{"formula": "Fe12B4As3", "sg": "P42/mmc, tetragonal", "xc": "r²SCAN", "rigidity modulus [GPa]": 65, "elastic modulus [GPa]": 169}
{"formula": "KSc3SnS6", "sg": "P21/m", "xc": "r2SCAN+rVV10", "density [g/cc]": 3.21, "energy relative to competing phases [meV per atom]": 45, "cohesion energy [eV/atom]": 5.04}
{"formula": "LaCuMgS3 (lanthanum copper magnesium sulfide)", "sg": "Cmcm, orthorhombic", "xc": "r²SCAN", "ε_∞ (r2SCAN)": 7.31}
{"formula": "Rh8CdZn7Sb8 (rhodium cadmium zinc antimonide)", "sg": "R-3m, rhombohedral", "case": "(0001) face", "xc": "r²SCAN", "remark": "on the Zn side of (0001), next to Sb and Zn", "dissociation barrier of adsorbed H2 (r2SCAN) [eV]": 0.54, "DFT-r2SCAN reaction barrier for H2 dissociation starting from the free molecule and clean surface [eV]": 0.47, "r²SCAN co-adsorption energy of adjacent H2 fragments [eV]": 0.29, "H2 dissociation TS energy (r2SCAN) [eV]": 0.47}
{"formula": "beta-barium tetraborate", "xc": "r²SCAN", "density [g/cc]": 4.55, "energy relative to competing phases [meV per atom]": -14, "cohesion energy [eV/atom]": 6.70, "experimental value": "BaB4O7 (monoclinic, P21/c): density = 3.57 g/cm³ (single crystal)"}
{"formula": "NaSr39Cu15ThO64", "sg": "P1, triclinic", "xc": "r2SCAN+U", "theoretical E_gap [eV]": 0.77}
{"formula": "CuAl3SnAs4Se", "sg": "P1, triclinic", "xc": "r2SCANh", "V/N [Å³ per atom]": 23.4}
{"formula": "Ti2Ge2Nb2N3", "sg": "P-3m1, trigonal", "xc": "r²SCAN", "density [g/cc]": 7.07, "cohesion energy [eV/atom]": 6.04, "density of states at the Fermi level [per eV per atom]": 0.479}
{"formula": "BeV2O4", "sg": "P21/c", "xc": "r2SCAN+U", "maximum magnetic moment on an individual atom [μB]": 1.58, "magnetisation μ_0M [T]": 0.71, "lowest energy among non-FM spin configurations, referenced to FM [meV per magnetic atom]": 1}
{"formula": "IrSbTe", "sg": "P213", "xc": "HSE06", "theoretical E_gap [eV]": 1.23}
{"formula": "Ca3Fe2Te2O12", "sg": "I41/acd", "case": "(110) surface", "xc": "r²SCAN", "γ_surf [J m-2]": 0.99}
{"formula": "Ca2Sc2O5 (calcium scandium oxide)", "sg": "Pnma, orthorhombic", "xc": "HSE06", "theoretical E_gap [eV]": 5.39}
{"formula": "LiCuO2 (lithium copper oxide)", "sg": "I41/amd, tetragonal", "xc": "r2SCAN+U", "bulk modulus B_0 [GPa]": 95}
{"formula": "HgZnIn2Ga2Sn2As2P6", "sg": "P1, triclinic", "xc": "r2SCAN+rVV10", "enthalpy of formation [eV/atom]": -0.27}
{"formula": "silicon nitride", "sg": "C2/m, monoclinic", "xc": "r²SCAN", "enthalpy of formation [eV/atom]": -1.17, "experimental value": "Si3N4 (P63): formation enthalpy = -828 kJ/mol, or -1.226 eV/atom (powder, 298.15 K, fluorine combustion calorimetry)"}
{"formula": "LiZn2AlS4 (lithium zinc aluminum sulfide)", "sg": "Pmn21, orthorhombic", "xc": "HSE06", "enthalpy of formation [eV/atom]": -1.20}
{"formula": "CsVO2(SO4)", "sg": "Pbcm, orthorhombic", "xc": "r²SCAN", "density [g/cc]": 3.52, "energy relative to competing phases [meV per atom]": -26, "cohesion energy [eV/atom]": 4.92}
{"formula": "ordered Sb2Te0.5Se2.5", "sg": "P21/c, monoclinic", "xc": "HSE06", "theoretical direct band gap [eV]": 1.45, "theoretical electronic band gap E_g with SOC included [eV]": 1.26}
{"formula": "LaDyAl2O6 (lanthanum dysprosium aluminum oxide)", "sg": "Pmn21, orthorhombic", "case": "(111) face", "xc": "r²SCAN", "γ_surf [J m-2]": 1.70}
{"formula": "Li20Sr10GeSi8O36(O2)2", "sg": "P1, triclinic", "xc": "HSE06", "theoretical E_gap [eV]": 5.30}
{"formula": "Mg9Zn2As4Te5", "sg": "R-3m", "case": "(01-15) surface", "xc": "r2SCAN+rVV10", "γ_surf [J m-2]": 0.64}
{"formula": "NaAgAl2(CO3)2(OH)4", "sg": "C2/m", "xc": "r2SCAN+rVV10", "V/N [Å³ per atom]": 9.7}
{"formula": "LiZnGaAs2", "sg": "P-4m2", "xc": "r2SCAN+rVV10", "hydrogenic donor binding energy [meV]": 3.5, "orbit radius of a donor electron in the hydrogenic model [Å]": 129.0, "ε_static (point-charge screening)": 16.0}
{"formula": "Na2HSiTe3O12F", "sg": "Cm, monoclinic", "xc": "HSEsol", "enthalpy of formation [eV/atom]": -1.53}
{"formula": "bismuth diselenide", "sg": "P-3m1, trigonal", "xc": "r2SCAN+rVV10", "net magnetization [μB per atom]": 0.00}
{"formula": "Bi2Hf35Sn11O96 (bismuth hafnium tin oxide)", "sg": "P2, monoclinic", "xc": "r²SCAN", "density [g/cc]": 8.94, "energy relative to competing phases [meV per atom]": 43, "cohesion energy [eV/atom]": 6.93}
{"formula": "Al20AsN19", "sg": "Pm, monoclinic", "xc": "HSE06", "theoretical E_gap [eV]": 0.79}
{"formula": "CsNi32Al22Te2 (cesium nickel aluminum telluride)", "sg": "P4/mmm, tetragonal", "xc": "r²SCAN", "enthalpy of formation [eV/atom]": -0.57}
{"formula": "Cs2TlInF6 (cesium thallium indium fluoride)", "sg": "Fm-3m, cubic", "xc": "r²SCAN", "enthalpy of formation [eV/atom]": -2.77}
{"formula": "SbTe3", "sg": "P-3m1, trigonal", "case": "(11-22) face", "xc": "r2SCAN+rVV10", "γ_surf [J m-2]": 0.30}
{"formula": "sodium orthotantalate", "sg": "C2/m, monoclinic", "xc": "r²SCAN", "net magnetization [μB per atom]": 0.00}
{"formula": "W-Al compound W9Al", "sg": "P4/mmm, tetragonal", "xc": "r²SCAN", "net magnetization [μB per atom]": 0.00}